Computed values

With DFT (PBEsol), we obtain for BaNb7O9 (space group P4/mmm) a formation energy of -2.39 eV/atom.
With r2SCAN with the gap of HSE06, with independent particles, we obtain for MgGaAlS4 (space group Pnma) a film's extinction coefficient k at 193 nm of 1.26 and a film's refractive index n at 193 nm of 3.14.
With r2SCAN+U, we obtain for the cesium zinc phosphide Cs4ZnP2 (space group R-3m) a volume of 43.2 Å³/atom.
With DFT (r2SCAN), we obtain for the yttrium tantalum carbide YTaC2 (space group R-3m) a volume of 13.2 Å³/atom.
With DFT (r2SCAN), we obtain for intermetallic Ti4GaAl5 (space group P4/m) a volume of 15.8 Å³/atom.
Calculations on Pb2Bi2O2S3 (space group C2/m) with strained cells' levels (r2SCAN, without spin-orbit coupling) yield an electrons' deformation potential of 3.5 eV.
With hybrid DFT (HSE06), we obtain for the calcium titanium oxide CaTi2O5 (space group Pmmn) (temperature: 300) a lattice thermal conductivity in its best direction at 300 K by the Boltzmann equation in HSE06 of 7.22 W/(m K), a mean lattice thermal conductivity with one isotope of each element at 300 K by the Boltzmann equation in HSE06 of 5.05 W/(m K), a share of the heat-carrying phonons' scattering that is by four-phonon collisions at 300 K by the Boltzmann equation in HSE06 of 8.3 %, a free path beyond which half of the heat is carried at 300 K by the Boltzmann equation in HSE06 of 8.8 nm, a lattice thermal conductivity along a at 300 K by the Boltzmann equation in HSE06 of 7.22 W/(m K) and a lattice thermal conductivity along b at 300 K by the Boltzmann equation in HSE06 of 4.35 W/(m K).
Calculations on intermetallic Ti3Au (space group Cmcm) (no spin) with DFT (r2SCAN) yield a formation energy of -0.27 eV/atom.
Calculations on Ca2Pd3 (space group Immm) with r2SCAN+rVV10 yield a volume of 20.6 Å³/atom.
Calculations on the thallium technetium oxide TlTcO3 (space group Pm-3m) with r2SCAN, for the best-conducting or the mean polarisation (remark: above a zero of ε1 at 2.05 eV that is too damped to count) yield an energy of the lowest plasmon for the best-conducting or the mean polarisation of 12.13 eV.
With r2SCAN+rVV10, we obtain for Y3ThBi4 (space group Cmmm) a theoretical band gap of 0.00 eV.
Calculations on the (101) surface plane of aluminum tin telluride Al2SnTe (space group I-42d) with r2SCAN+rVV10 yield a surface energy of 0.71 J/m2.
In experiments on BaBi2O6 (P-31m), the optical gap is 1.93 eV (diffuse reflectance). Calculations on the barium bismuth oxide BaBi2O6 (space group P-31m) with hybrid DFT (HSE06) yield a theoretical band gap of 2.95 eV.
With DFT (r2SCAN), we obtain for intermetallic ScZrRu2 (space group Fm-3m) a bulk modulus of 177 GPa.
Calculations on AgCuHgSnTe4 (space group I-4) with hybrid DFT (HSE06) (remark: without spin-orbit coupling) yield a theoretical band gap of 0.29 eV.
With DD-r2SCANH with spin-orbit coupling, we obtain for the zinc indium tin oxide ZnIn2SnO6 (space group R3) a theoretical band gap of 3.96 eV.
Calculations on a (110)-oriented Fe4CoSiB2 surface (space group I4/mcm) with DFT (r2SCAN) yield a surface energy of 2.26 J/m2.
In experiments on CaMgSiO4 (Pnma), the formation enthalpy is -3.3329 eV/atom (monticellite, 298 K). Calculations on monticellite (CaMgSiO4) (space group Pnma) with hybrid DFT (HSE06) yield a formation energy of -3.07 eV/atom.
Calculations on the niobium molybdenum gallium carbide NbMoGaC (space group P63mc) (spin-orbit: if heavy) with linear response in r2SCAN yield an electron-phonon coupling λ of 0.76.
Calculations on MgSiAsP (space group Cc) (temperature: 600, bands: hse06, carriers: electrons, doping: 19) with AMSET without the carriers' screening of phonons (r2SCAN's bands fitted to HSE06's, with spin-orbit coupling) yield a Seebeck coefficient with 10¹⁹ electrons per cm³ at 600 K by AMSET of -254 μV/K, a peak power factor with electrons at 600 K by AMSET of 12.2 μW/(cm K²), a peak power factor with electrons at 600 K by AMSET along the best axis of 14.4 μW/(cm K²), a ratio of the best axis's peak power factor with electrons at 600 K by AMSET to the worst axis's at that doping of 1.2 and a peak figure of merit with electrons at 600 K for an assumed lattice of 0.42.
Calculations on LiCrP2O7 (space group C2) with HSE06, on the structure from r2SCAN+U, of the electrons alone, at long wavelengths yield a birefringence of 0.019 and a refractive index of 1.750.
With DFT (r2SCAN), we obtain for a (111)-oriented intermetallic Co2RuGa surface (space group Fm-3m) a work function of 4.63 eV.
With r2SCAN+rVV10, we obtain for the (100) surface plane of sodium silicide NaSi (space group C2/c) a surface energy of 0.33 J/m2.
With r2SCAN, from the optical spectrum, we obtain for SmPdZn (space group P-62m) a plasma energy of the free electrons of 3.75 eV.
Calculations on NbNiP (space group Pnma) with r2SCAN+rVV10 yield a bulk modulus of 240 GPa.
Calculations on the thallium scandium selenide Tl3ScSe3 (space group P21/m) with r2SCAN+rVV10 yield a formation energy of -1.01 eV/atom.
Calculations on the zirconium niobium oxide Zr6Nb2O17 (space group C2) with r2SCANh, of the electrons alone, at long wavelengths yield a birefringence of 0.064 and a refractive index of 2.300.
With DFT (r2SCAN), we obtain for the zirconium titanium oxide ZrTi2O (space group Cmmm) a resistivity at 300 K of a square wire 8 nm wide in r2SCAN, with any correction for spin-orbit coupling of 31.8 μΩ cm, a Drude lifetime of the electrons at 300 K in r2SCAN, with any correction for spin-orbit coupling of 13.2 fs, a phonon-limited resistivity at 77 K by Ziman's formula in r2SCAN, with any correction for spin-orbit coupling of 2.59 μΩ cm, a plasma energy in r2SCAN, with any correction for spin-orbit coupling of 3.64 eV, a rise of the phonon-limited resistivity with temperature at 300 K of 0.403 % per K and a ratio of the highest to the lowest resistivity by direction in r2SCAN, with any correction for spin-orbit coupling of 1.85.
Calculations on a (100)-oriented CsSbS2 surface (space group P21/c) with r2SCAN+rVV10 yield a surface energy of 0.18 J/m2.
Calculations on 2H-WTe2 (space group P63/mmc) with hybrid DFT (HSE06) yield a density-of-states mass of the electrons in HSE06 of 1.53 mₑ, a complexity factor of the electrons in HSE06 of 6.2, an electron mass in HSE06, in the lightest direction of 0.42 mₑ, an electron mass in HSE06, in the heaviest direction of 0.54 mₑ, a least vertical distance from the electrons' band to the next, near its edge, in HSE06 of 0.02 eV and an assured complexity factor of the electrons in HSE06 of 5.9.
Calculations on the silver mercury aluminum selenide AgHg2AlSe4 (space group I-42m) with r2SCAN+rVV10 yield a bulk modulus of 56 GPa.
Experimentally, ZrCoBi (F-43m) has a thermal conductivity of 8.9 W/(m K) (polycrystal, 295 K, less the electrons' part, laser flash) and a thermal conductivity of 9 W/(m K) (polycrystal, 295 K, less the electrons' part). With DFT (r2SCAN), we obtain for half-Heusler ZrCoBi a lattice thermal conductivity along a at 300 K by the Boltzmann equation in r2SCAN of 17.20 W/(m K), a lattice thermal conductivity along b at 300 K by the Boltzmann equation in r2SCAN of 17.20 W/(m K), a lattice thermal conductivity along c at 300 K by the Boltzmann equation in r2SCAN of 17.20 W/(m K), a free path beyond which half of the heat is carried at 300 K by the Boltzmann equation in r2SCAN of 59.9 nm, a mean lattice thermal conductivity with one isotope of each element at 300 K by the Boltzmann equation in r2SCAN of 17.51 W/(m K) and a share of the heat-carrying phonons' scattering that is by four-phonon collisions at 300 K by the Boltzmann equation in r2SCAN of 3.8 %.